BeGaAlTe₄ (I4̄), -0.8% (001) biaxial strain / HSE06 (remark: without LO-TO splitting) / highest phonon wavenumber at q = 0 (without LO–TO splitting): 465 cm-1
YAsTe (P4/nmm) / MACE-MPA-0 (machine-learned potential) / cell volume per atom: 25.8 Å³/atom
Pt2Mo-type VNi₂, +2% strain applied along the [001] axis / r2SCAN / a-axis length: 2.514 angstrom / lattice parameter b: 3.475 angstrom / c-axis lattice parameter: 7.688 angstrom / mass density: 8.325 g/cm3 / mean distance to the closest neighbouring atom: 2.496 angstrom / minimum first-shell coordination distance d_min of Ni: 2.494 angstrom [observed: VNi2 (Immm): a = 2.559, b = 3.549, c = 7.641 Å (diffraction, on the paper's own axes)]
B₄P₂AsSb (R3m) / optB88-vdW / directionally averaged hole effective mass (harmonic mean): 0.311 mₑ
Al₄P₃Sb (Amm2), -3.6% strain applied along the [100] axis / B3PW91 / calculated minimum direct band gap: 1.194 eV
ScNbSe₄ (P2/c) / PBEsol / electronic density of states near the Fermi level (within about 0.4 eV): 0.333 states/eV per atom / G_Hill: 33.60 GPa / isotropic Young's modulus in the Voigt–Reuss–Hill (VRH) scheme: 83.89 GPa / Poisson's ratio (Voigt–Reuss–Hill average): 0.248 / longitudinal acoustic velocity (polycrystalline average): 4.290 km s⁻¹ / vt (polycrystal): 2.482 km s⁻¹
WFe₃ (Pm3̄m) / HSE06 (remark: doubtful: the cell isn't fully relaxed) / calculated energy band gap: 0.00 eV
NbAl₂Mn₃ (P4/mmm), constrained to the HfAl₂Mn₃ lattice / PET-OMat-S (machine-learned potential) (remark: doubtful: it relaxed to a cell whose proportions differ from the given one's by over 8%; without LO-TO splitting) / highest phonon wavenumber at q = 0 (without LO–TO splitting): 298 cm-1
NbCoSi (F4̄3m) / AM05 / elastic stiffness coefficient c44: 113.9 GPa / Poisson's ratio (Voigt–Reuss–Hill average): 0.266 / longitudinal acoustic velocity (polycrystalline average): 7.237 km s⁻¹ / vt (polycrystal): 4.085 km s⁻¹ / ΘD (elastic): 556.5 K
NaLiSeO₄ (F4̄3m) / MN15-L / me*: 0.74 mₑ
BeHgS2 (P-4m2) / PBEsol (remark: doubtful) / static dielectric constant κ: 15.5
B₄PAsSb₂ (Amm2), -1.5% (010) biaxial strain / MS2 / calculated minimum direct band gap: 0.791 eV